{"compound": "BaSiN2", "space_group": "I-42d", "system": "(110)-plane biaxial strain: +2.4%", "method": "HSE06", "V/N [Å³ per atom]": 14.6, "experiment": "unstrained BaSiN2 (Cmce): volume 15.09 Å³/atom (150 K, diffraction)"}
{"compound": "AuCu intermetallic", "space_group": "I4_1/amd", "method": "r2SCAN", "V/N [Å³ per atom]": 14.6, "experiment": "AuCu (P4/mmm): volume 14.39 Å³/atom (diffraction)"}
{"compound": "zinc blende CdSe", "space_group": "F-43m", "system": "(111)-plane biaxial strain: +1.5%", "method": "SevenNet-0 (machine-learned potential)", "V/N [Å³ per atom]": 30.4, "experiment": "unstrained CdSe (P63mc): volume 28.05 Å³/atom (diffraction)"}
{"compound": "Ca2OTe", "space_group": "I-42d", "method": "HSE06", "V/N [Å³ per atom]": 24.6}
{"compound": "InAl6Sb3As4", "space_group": "C2/m", "system": "under 8 GPa pressure", "method": "LDA", "V/N [Å³ per atom]": 18.7}
{"compound": "chalcopyrite-type ZnSnSb2", "system": "(001)-plane biaxial strain: +2.4%", "method": "LDA", "V/N [Å³ per atom]": 30.8}
{"compound": "LuInNb2O8 (lutetium indium niobium oxide)", "space_group": "Cm", "method": "MACE-MPA-0 (machine-learned potential)", "V/N [Å³ per atom]": 15.0}
{"compound": "ZrWSeTe3", "space_group": "P3m1", "method": "r2SCAN+rVV10", "V/N [Å³ per atom]": 27.0}